Computed values

| compound | symmetry | method | result | observed |
|---|---|---|---|---|
| cesium cobalt trichloride | P6$_{3}$/mmc | hybrid DFT (HSE06) | theoretical minimum direct band gap 4.29 eV | - |
| CaLu$_{2}$Ag$_{2}$S$_{5}$ | Cm | hybrid DFT (HSE06) | theoretical minimum direct band gap 2.77 eV | - |
| CsRbO | P2/m | hybrid DFT (HSE06) | theoretical minimum direct band gap 1.74 eV | - |
| defect chalcopyrite cadmium thioaluminate | - | r2SCANh | theoretical minimum direct band gap 4.07 eV; mass density 3.06 g cm⁻³; energy relative to the most stable decomposition products -43 meV/atom | band gap 4.2 eV (tetragonal, approximate), density 3.06 g/cm³ (thiogallate) |
| KSnP | P-3m1 | hybrid DFT (HSE06) | theoretical minimum direct band gap 1.30 eV | - |
| Na$_{2}$PtO$_{3}$ | C2/m | DFT (PBE) | theoretical minimum direct band gap 1.57 eV | - |
| Ac$_{3}$SbSe$_{3}$ | R3c | HSEsol | theoretical minimum direct band gap 1.23 eV; theoretical fundamental gap including spin–orbit effects 1.09 eV; mass density 8.19 g cm⁻³; energy relative to the most stable decomposition products -6 meV/atom | - |
| ordered HfI$_{0.5}$Cl$_{2.5}$ | Amm2 | hybrid DFT (HSE06) | theoretical minimum direct band gap 0.82 eV | - |
| magnesium molybdate | F-43m | DFT (PBE) | theoretical minimum direct band gap 4.52 eV | MgMoO4 (C2/m): optical gap 4.97 eV (the energy at which the edge's Urbach tails converge, from 100 to 500 K, by optical absorption, on a single crystal) |
| Li$_{5}$AlS$_{4}$ | P2$_{1}$/m | r2SCANh | theoretical minimum direct band gap 4.97 eV; mass density 1.90 g cm⁻³; energy relative to the most stable decomposition products 10 meV/atom | - |
| Ag$_{2}$PdF$_{6}$ | P-31m | hybrid DFT (HSE06) | theoretical minimum direct band gap 2.30 eV | - |
| LiSnSbSe$_{3}$ | P3m1 | hybrid DFT (HSE06) | theoretical minimum direct band gap 0.37 eV | - |
| SrBr2 | C2/m | hybrid DFT (HSE06) | theoretical minimum direct band gap 5.43 eV | - |
| γ-lithium nitride | - | hybrid DFT (HSE06) | theoretical minimum direct band gap 5.70 eV | - |
| As$_{2}$O$_{2}$Cl$_{6}$ | P2$_{1}$/c | r2SCAN+D4 | theoretical minimum direct band gap 3.15 eV | - |
| dolomite-type SrSn(BO3)2 | R-3 | DFT (r2SCAN) | theoretical minimum direct band gap 5.15 eV | - |
| ZrVF$_{6}$ | Fm-3m | hybrid DFT (HSE06) | theoretical minimum direct band gap 3.30 eV | - |
| zircon-type tantalum borate | - | r2SCANh | theoretical minimum direct band gap 5.02 eV; mass density 8.06 g cm⁻³; energy relative to the most stable decomposition products -75 meV/atom | density 7.86 g/cm³ (behierite) |
| cesium tetrachlorogallate | P-42$_{1}$c | DFT (PBE) | theoretical minimum direct band gap 4.64 eV | - |
| potassium tritelluride | Pnma | r2SCAN+rVV10 | theoretical minimum direct band gap 1.06 eV | - |
| cadmium metatantalate | P-31m | hybrid DFT (HSE06) | theoretical minimum direct band gap 5.01 eV | - |
| CsAl2I7 | Fdd2 | DFT (PBE) | theoretical minimum direct band gap 3.55 eV | - |
| monoclinic HfBaSiO5 | #15 | DFT (PBE) | theoretical minimum direct band gap 4.41 eV | - |
| Bi2ScS4Cl | C2/m | hybrid DFT (HSE06) | theoretical minimum direct band gap 2.83 eV | - |
| Mg3CdS4 | Cmmm | hybrid DFT (HSE06) | theoretical minimum direct band gap 2.74 eV | - |
| chalcopyrite lithium indium telluride | - | HSEsol | theoretical minimum direct band gap 2.30 eV; mass density 4.83 g cm⁻³; energy relative to the most stable decomposition products -35 meV/atom | band gap 1.5 eV (tetragonal, direct), density 4.87 g/cm³ (tetragonal) |
| Ba$_{2}$SrZrO$_{5}$ | Imm2 | hybrid DFT (HSE06) | theoretical minimum direct band gap 4.54 eV; mass density 5.36 g cm⁻³ | - |
| CsCdAs | Cmcm | hybrid DFT (HSE06) | theoretical minimum direct band gap 1.46 eV | - |
| AcCuNb$_{2}$O$_{7}$ | I-4m2 | hybrid DFT (HSE06) | theoretical minimum direct band gap 1.06 eV | - |
| Na$_{3}$AcCl$_{6}$ | P2$_{1}$/c | hybrid DFT (HSE06) | theoretical minimum direct band gap 6.36 eV; mass density 2.94 g cm⁻³; energy relative to the most stable decomposition products 66 meV/atom | - |
| Co$_{3}$Ti$_{3}$SbTe$_{3}$ | R3m | hybrid DFT (HSE06) | theoretical minimum direct band gap 1.30 eV | - |
| Rb$_{2}$HfO$_{2}$F$_{2}$ | I4/mmm | hybrid DFT (HSE06) | theoretical minimum direct band gap 5.25 eV; mass density 5.65 g cm⁻³ | - |